In3AlGa2As6 (P31m) by GGA-PBEsol → Voigt–Reuss–Hill shear modulus 31.21 GPa, Hill-averaged Young's modulus 79.92 GPa, elastic stiffness constant C$_{11}$ 104.3 GPa, elastic stiffness constant C$_{12}$ 42.81 GPa, elastic stiffness constant C$_{13}$ 31.23 GPa, elastic stiffness constant C$_{33}$ 127.5 GPa
GaAl$_{2}$P$_{3}$ (I-4m2, #119) by PET-OMat-S (machine-learned potential) → Voigt–Reuss–Hill shear modulus 48.15 GPa, Hill-averaged Young's modulus 120.2 GPa, elastic stiffness constant C$_{11}$ 152.4 GPa, elastic stiffness constant C$_{12}$ 28.86 GPa, elastic stiffness constant C$_{13}$ 57.16 GPa, elastic stiffness constant C$_{33}$ 123.8 GPa
Ti$_{2}$TaVSi$_{8}$ (C222, #21) by PET-MAD-S 1.6 (machine-learned potential) → Voigt–Reuss–Hill shear modulus 127.0 GPa, Hill-averaged Young's modulus 297.1 GPa, isotropic Poisson ratio (VRH) 0.170, longitudinal wave velocity of the polycrystalline aggregate 7.534 km s⁻¹, S-wave velocity of the polycrystalline material 4.752 km s⁻¹, θ$_{D}$ from the mean sound velocity 652.4 K
zincblende CdSe (F-43m, #216) by r²SCAN → Voigt–Reuss–Hill shear modulus 15.31 GPa, Hill-averaged Young's modulus 41.84 GPa, elastic stiffness constant C$_{11}$ 63.47 GPa, elastic stiffness constant C$_{12}$ 46.46 GPa, elastic stiffness constant C$_{44}$ 22.68 GPa [experiment: CdSe (F-43m): Young's modulus 53 GPa (film, on GaSb (211)B substrate, nanoindentation); CdSe (P63mc): shear modulus 15.29 GPa (polycrystal, 295 K, from pulse-echo speeds of sound)]
GaAl$_{6}$P$_{7}$ (Cm, #8) by MACE-MPA-0+D3(BJ) (machine-learned potential) → Voigt–Reuss–Hill shear modulus 43.15 GPa, Hill-averaged Young's modulus 113.1 GPa, isotropic Poisson ratio (VRH) 0.310, empirically estimated Vickers hardness 6.516 GPa, longitudinal wave velocity of the polycrystalline aggregate 7.707 km s⁻¹, S-wave velocity of the polycrystalline material 4.045 km s⁻¹
rocksalt NbN by PET-OMAD-S (machine-learned potential) → Voigt–Reuss–Hill shear modulus 167.1 GPa, Hill-averaged Young's modulus 432.8 GPa, elastic stiffness constant C$_{11}$ 687.0 GPa, elastic stiffness constant C$_{12}$ 184.2 GPa, elastic stiffness constant C$_{44}$ 126.4 GPa, isotropic Poisson ratio (VRH) 0.295 [experiment: shear modulus 165 GPa (Voigt average of elastic constants measured by neutron scattering), Young's modulus 360 GPa (cubic, 298 K), C11 608 GPa (295 K, neutron scattering), C12 134 GPa (295 K, neutron scattering), C44 117 GPa (295 K, neutron scattering), Poisson's ratio 0.26 (sound velocity)]
Au$_{3}$Pd (Pm-3m, #221), in the Au$_{3}$Cu lattice by PET-OMAD-S (machine-learned potential) → Voigt–Reuss–Hill shear modulus 42.50 GPa, Hill-averaged Young's modulus 119.5 GPa, elastic stiffness constant C$_{11}$ 243.7 GPa, elastic stiffness constant C$_{12}$ 194.1 GPa, elastic stiffness constant C$_{44}$ 60.95 GPa, isotropic Poisson ratio (VRH) 0.406
ordered Sr$_{0.5}$Ca$_{0.5}$ZrO$_{3}$ (Cmmm, #65) by MACE-MPA-0 (machine-learned potential) → Voigt–Reuss–Hill shear modulus 85.84 GPa, Hill-averaged Young's modulus 215.9 GPa, isotropic Poisson ratio (VRH) 0.258, longitudinal wave velocity of the polycrystalline aggregate 7.404 km s⁻¹, S-wave velocity of the polycrystalline material 4.230 km s⁻¹, θ$_{D}$ from the mean sound velocity 579.9 K